First-principles data

Cd2 S1 Se2 Zn1 (space group Cm) by PBE -> unit cell dimension a 7.279 angstrom, lattice constant b 12.68 angstrom, c-axis lattice parameter 4.171 angstrom
(100)-oriented Nb2 S5 surface (space group C2), 11.7 Å film by PET-OMat-S (machine-learned potential) -> specific surface energy 0.1 J m-2
CsRb3 (space group Fm-3m) by PBEsol -> unit cell dimension a 11.33 angstrom
Al6 Co1 Cu2 Ni1 (space group P3m1), point defect Cd_Cu (next to 8 Al and 3 Co), 1 in 6 by PBEsol -> unit cell dimension a 4.077 angstrom, c-axis lattice parameter 9.884 angstrom, doped-site bond distance d_avg, averaged over the 11 nearest neighbours 2.697 angstrom, per-atom volume change ΔV/V0 2.488 %
ordered CdS0.25Se0.75 (space group Pm) by PBEsol -> unit cell dimension a 6.934 angstrom, lattice constant b 4.250 angstrom, c-axis lattice parameter 7.362 angstrom, lattice parameter β (conventional cell) 90.03 degrees
LiSi2N3 (space group Cmc21), neutral H interstitial, 36-atom cell, from the pure elements by LDA (remark: doubtful: it includes the strain energy of another functional's geometry) -> defect formation energy 2.8 eV
Hf1 Pd1 Si1 (space group Pnma) by SevenNet-l3i5+D3(BJ) (machine-learned potential) -> cell volume per atom 16 Å³ per atom; vs measured: volume 16.05 Å³/atom (diffraction)
(010)-oriented As1 Ga1 In2 Sb2 surface (space group Imm2), 6.7 Å film by PBEsol (remark: doubtful: it includes the strain energy of another functional's geometry) -> specific surface energy 0.5 J m-2
1T-PtSe2 (space group P-3m1), two-dimensional structure, 1 layer by r2SCAN -> computed lowest direct band-gap energy E_dir 1.799 eV
(10-10)-oriented F3 Y1 surface (space group P-3m1), 13.6 Å film by PBEsol -> electron affinity 1.7 eV
Hf1 S1 Se1 (space group P3m1), two-dimensional structure, 2 layers by LDA -> hole effective mass (harmonic mean over directions) 0.187 m0
orthorhombic Ni2Si, point defect V_Ni^{×} (site 1 of 2), 24-atom cell by PBEsol -> mean radial shift ⟨Δr⟩ of the defect's first neighbours (negative if inward) -0.023 angstrom, maximum host-atom displacement 0.073 angstrom
ordered AlP0.25Sb0.75 (space group Pmm2), point defect Si_P, under +2% of biaxial strain in the (001) plane, 1 in 4 by PBEsol -> energy of substitution 1.6 eV
Ta8C5 (space group R-3m), neutral C vacancy (site 3 of 3), 26-atom cell, Ta-rich by PBE -> defect formation energy 0.1 eV
Mg1 Sb1 Se3, two-dimensional structure by PBE0@PBE -> computed bandgap energy 2.6 eV
LiLu4AlSe8 (space group F-43m), neutral Cu interstitial, 28-atom cell by PBEsol (remark: doubtful) -> computed largest spacing between adjacent energy levels near the Fermi level 0.551 eV, computed energy gap between occupied and unoccupied states 0.000 eV
B1 N1 (space group P-6m2), two-dimensional structure, 4 layers by rev-vdW-DF2 (remark: doubtful) -> ionization potential (IP) 6.0 eV
ordered Sr0.25Ca0.75O (space group R-3m) by PBEsol -> unit cell dimension a 3.433 angstrom, c-axis lattice parameter 33.71 angstrom, D_calc 3.936 g/cm³, average nearest-neighbor distance ⟨dNN⟩ 2.417 angstrom, minimum interatomic distance 2.405 angstrom
La1 Mg7 (space group P4/mmm), point defect V_Mg^{×} (site 2 of 4), under +2% of biaxial strain in the (001) plane, 64-atom cell by PBEsol -> density of electronic states g(E) within roughly 0.4 eV on either side of the Fermi level 0.568 states/eV per atom
Bi2Te3 (space group R-3m), sheet, 1 layer by PET-OMAD-S+D3(BJ) (machine-learned potential) -> cleavage energy Ecl 0.7 J m-2
Li2MnFeO4 (space group Pmm2), Mg substituting for Li (site 2 of 2), 25% Mg by LDA -> density of electronic states g(E) within roughly 0.4 eV on either side of the Fermi level 0.448 states/eV per atom, DOS spin polarization near EF -45.01 %, cell spin magnetic moment 14.6 Bohr magnetons, largest local spin magnetic moment μ_spin 3.629 Bohr magnetons
ordered Pt2Ge0.5Si0.5 (space group C2/m), point defect Ge_Si^{×}, 24-atom cell, from the pure elements by PBEsol -> defect formation energy 1.1 eV
(001)-oriented rock-salt CsCl surface, 10.3 Å film by PBEsol -> average nearest-neighbor distance ⟨dNN⟩ 3.419 angstrom, slab thickness between the outermost nuclei 6.842 angstrom, minimum interatomic distance 3.418 angstrom
Ga1 In1 O4 Zn1 (space group R3m), point defect Al_Ga, 1 in 4 by HSE06 -> computed largest spacing between adjacent energy levels near the Fermi level 2.938 eV, computed energy gap between occupied and unoccupied states 2.938 eV; vs measured: undoped Ga1 In1 O4 Zn1 (phase not stated): band gap 3.4 eV
O3 Pb1 Ti1 (space group Pm), point defect In_Pb, 1 in 6 by PBE -> unit cell dimension a 3.834 angstrom, lattice constant b 3.834 angstrom, c-axis lattice parameter 4.766 angstrom, doped-site bond distance d_avg, averaged over the 4 nearest neighbours 2.307 angstrom, per-atom volume change ΔV/V0 -0.293 %
ordered Na0.5Li0.5AlO2 (space group C222_1) by PBEsol -> mean Na–neighbor distance (4 nearest neighbors) 2.270 angstrom
(001)-oriented tetragonal BaO2 surface, 13.5 Å film by LAK (remark: doubtful: it includes the strain energy of another functional's geometry) -> specific surface energy 0.4 J m-2
ordered SnS0.5Se0.5 (space group Amm2) by LDA (remark: doubtful: the k-points may have missed a band edge, or a crossing of bands) -> computed bandgap energy 0.2 eV
GdCl3 (space group P63/m), (0001) surface, 8.1 Å film by PET-OMat-S (machine-learned potential) -> specific surface energy 0.0 J m-2
ordered Ga0.25Al0.75P0.25As0.75 (space group R3m) by PET-OMAD-S (machine-learned potential) -> cell volume per atom 22 Å³ per atom
O3 Pd1 Se1 (space group P2_1/m), two-dimensional structure, 1 layer by LDA -> computed bandgap energy 1.0 eV; vs measured: O3 Pd1 Se1 (P21/m): optical gap 2.71 eV (nanostructure, 2 layers, UV-vis absorption)
Cd1 Cl2 (space group R-3m) by PET-MAD-S 1.6+D3(BJ) (machine-learned potential) -> cell volume per atom 25 Å³ per atom; vs measured: volume 24.94 Å³/atom (diffraction)